According to PET-MAD-S 1.6 (machine-learned potential), AgIn2 in No. 160 (+1.5% [11-20] uniaxial strain) (remark: doubtful: the cells may differ in a second way, such as a distortion that only some of them made, so their differences needn't come from the stated change) has a volume of 23.0 Å^3/atom. In experiments on unstrained AgIn2 (I4/mcm), the volume is 22.17 Å³/atom (diffraction). According to PET-OMat-S (machine-learned potential), AsGa4N2P in No. 6 (under biaxial strain of +1.6% in the (010) plane) has a volume of 17.0 Å^3/atom. At the PBE level, HfNZr in No. 65 (under biaxial strain of -0.8% in the (100) plane) shows a volume of 15.8 Å^3/atom. According to GLLB-SC, ZrTiO4 in I41/a has a calculated minimum direct band gap of 5.730 eV. Measurements on ZrTiO4 (alloy, Pbcn) find a band gap of 3.65 eV (diffuse reflectance at room temperature). At the PET-OMAD-S+D3(BJ) (machine-learned potential) level, O8SnTi2Zr in No. 82 (+2.4% [001] uniaxial strain) shows a strain-induced change in total energy of 3.919 meV per atom and a σ_uniaxial (tensile > 0) of 4.839 GPa. According to PET-OMat-S (machine-learned potential), NiSi2Ti in No. 123 (under biaxial strain of +1.5% in the (001) plane) (remark: without LO-TO splitting) has a highest-frequency Γ mode without LO–TO splitting of 393 cm⁻¹. At the r²SCAN level, BiLi2NbO6 in No. 146 (remark: doubtful: it includes the strain energy of another functional's geometry) shows a ΔHf of -2.01 eV atom⁻¹. According to r²SCAN+rVV10, Ge3PbS4 in No. 6 has a volume of 22.1 Å^3/atom.